TaRuCoGa [F-43m] by PET-OMat-S (machine-learned potential) -> volume per atom 14.2 Å³ per atom
L12 HfPt3 by PET-OMat-S (machine-learned potential) -> volume per atom 16.4 Å³ per atom; vs measured: HfPt3 (P63/mmc): volume = 15.83 Å³/atom (diffraction)
CdPbSeTe [P4/nmm], on the lattice of CdHgSeTe by DFT-r2SCAN -> near-Fermi-level density of states (DOS, window half-width ≈ 0.2 eV) 0.182 states/eV per atom
CoC4N2H4Br2 [Cmmm], on the lattice of CoC4N2H4Cl2 by DFT-HSE06 (remark: doubtful) -> theoretical band-gap energy 1.48 eV
NbCrF6 [P4/mmm], on the lattice of NbMoF6 by vdW-DF-cx -> total magnetic moment per atom 0.50 Bohr magnetons per atom
La6HfNbBi10 [P-31m] by PET-OMAD-S (machine-learned potential) -> arithmetic mean of the Voigt and Reuss shear moduli 23.11 GPa, VRH-averaged elastic modulus E 60.52 GPa, stiffness matrix element C11 82.24 GPa, stiffness matrix element C12 41.51 GPa, stiffness matrix element C13 32.32 GPa, stiffness matrix element C33 99.60 GPa
HfVS4 [C2/m] by r2SCAN+D3(BJ) -> near-Fermi-level density of states (DOS, window half-width ≈ 0.2 eV) 0.328 states/eV per atom, spin polarization near E_F 91.34 %, largest local spin magnetic moment μ_spin 1.239 Bohr magnetons
ZnS [P3m1], -2% biaxial strain in the (10-10) plane by Stillinger-Weber (force field) -> strain energy 5.720 meV atom⁻¹, avg. in-plane stress (+ = tension) -2.548 GPa
In2AlPAs2 [P3m1] by SCAN -> harmonic mean of the directional hole effective masses 0.156 mₑ
HfRh4In2Si [P4/mmm], -2% biaxial strain in the (001) plane by DFT-HSE06 -> volume per atom 15.2 Å³ per atom
MgNiGaO4 [Imma], +1% biaxial strain in the (100) plane by DFT-r2SCAN -> near-Fermi-level density of states (DOS, window half-width ≈ 0.4 eV) 0.141 states/eV per atom, spin polarization near E_F 99.42 %, largest local spin magnetic moment μ_spin 0.912 Bohr magnetons, strain energy 2.086 meV atom⁻¹, avg. in-plane stress (+ = tension) 3.620 GPa
C2H6N10O2 [P-1], +2% biaxial strain in the (001) plane, other dimensions held by TASK (remark: doubtful) -> m_e* 5.87 mₑ
Co2Pt2PdNi [P4mm], -1.5% biaxial strain in the (001) plane by MACE-MPA-0 (machine-learned potential) -> strain energy 4.582 meV atom⁻¹, avg. in-plane stress (+ = tension) -3.843 GPa
TaPtS4 [P2/m], at 2 GPa by DFT-r2SCAN -> near-Fermi-level density of states (DOS, window half-width ≈ 0.2 eV) 0.534 states/eV per atom
GdAgOSe [P4/nmm], on the lattice of LaAgOSe by DSH -> total magnetic moment per atom 1.75 Bohr magnetons per atom
MgBiSeS [R3m] by mBEEF -> volume per atom 23.1 Å³ per atom